| Compound | Space group | System | Functional | Calculated bandgap energy [eV] | measured |
|---|---|---|---|---|---|
| MgSe3TeZn3 | Amm2, No. 38 | - | DFT (LDA) | 0.96 | - |
| As4CdGa4S | R3m, No. 160 | at the lattice parameters of ZnGa4As4S | SCAN0 | 2.44 | - |
| zinc-blende CdTe | F-43m | +3.38% shear strain between [001] and [110] | PBEsol+D3(BJ) | 0.69 | unstrained CdTe (F-43m): band gap = 1.46 eV (300 K, optical transmission cut-on) |
| cubic antiperovskite Mg3NSb | - | - | GLLB-SC | 2.02 | Mg3NSb (Pm-3m): smallest direct gap = 1.3 eV (film, 295 K, optical absorption onset) |
| Ag3Al4Ti | P4/mmm, No. 123 | - | optB86b-vdW | 0.00 | - |
| BiCaLi | I4/mmm, No. 139 | - | DFT-PBEsol | 0.00 | - |
| Ag2GeHgS2Se2 | Fmm2, No. 42 | - | B1WC | 0.79 | - |
| Na2Pt | Fm-3m, No. 225 | - | DFT-PBEsol | 0.59 | - |
| NaAlTe2 | I-42d | - | DFT-HSE06 | 3.14 | - |
| CaRuCdH6 | Cm | on the lattice of BaRuCdH6 | DD-PBE0 | 3.20 | - |
| BaGe2Si2 | P-3m1 | - | HISS+SOC | 0.00 | - |
| AlInN2 | P3m1, No. 156 | -0.75% axial strain in the [0001] direction | rev-vdW-DF2 | 0.73 | Al0.5In0.5N (alloy, wurtzite, P63mc): optical gap = 2.56 eV (film, sputtered on sapphire, degenerate n-type 10^20-10^21 cm-3, Burstein-Moss shifted) |
| F3Li | R-3m, No. 166 | - | rSCAN | 2.52 | - |
| BiInO6Sr2 | C2/m, No. 12 | - | DD-PBE0+SOC | 2.40 | - |
| KLiSSe4 | I-4, No. 82 | - | HISS | 2.24 | - |
| CsKLi2Se4Zr | P2, No. 3 | under uniaxial strain of -3% in the [100] direction, other dimensions fixed | DFT-HSE06 | 3.32 | - |
| Na2PtI6 | R-3 | - | DFT-r2SCAN | 1.22 | - |
| Cl3NaZn | R-3, No. 148 | - | DFT-r2SCAN | 4.89 | - |
| AlCdGaSe3Te | P1, No. 1 | at the lattice parameters of CdInAlSe3Te | GW (G₀W₀@r²SCAN) | 2.72 | - |
| AlCa2NO2 | Cmc21, No. 36 | - | DFT-HSE06 | 3.55 | - |
| C3HfNbTa | Imm2, No. 44 | under uniaxial strain of -1.5% in the [100] direction, other dimensions fixed | DFT-HSE06 | 0.00 | - |
| CsOsF6 (caesium hexafluoroosmate(V)) | R-3m, No. 166 | - | B1WC | 3.18 | - |
| AsGa3P2 | P3m1, No. 156 | biaxially strained by -3% in the (0001) plane | DFT-r2SCAN | 1.28 | - |
| HgS4Zn3 | P3m1, No. 156 | - | PBEsol+U | 1.02 | - |
| MoPt2W | Cmmm, No. 65 | - | DFT-HSE06 | 0.00 | - |
| TaP | I41md | -1.6% biaxial strain in the (001) plane | DFT-HSE06 | 0.00 | unstrained TaP (I41md): band gap = 0 eV (metallic, no gap) |
| YAgSe2 | C2/m | - | DFT-HSE06 | 2.67 | - |
| CoRuSc2 | P4/mmm, No. 123 | - | DFT-PBEsol | 0.00 | - |
| CoMn2Sn | F-43m, No. 216 | biaxially strained by -1% in the (111) plane | MS-PBEl | 0.00 | - |
| Ba2Ge3Rh2Si3 | C2, No. 5 | -0.75% axial strain in the [001] direction | rSCAN | 0.00 | - |
| L12 InNi3 | - | - | GW (G₀W₀@PBEsol) | 0.00 | InNi3 (P63/mmc): band gap = 0 eV (a metal, no gap) |
| BiLaNa2S3Te | Pm, No. 6 | -0.5% axial strain in the [001] direction | DFT-r2SCAN | 2.15 | - |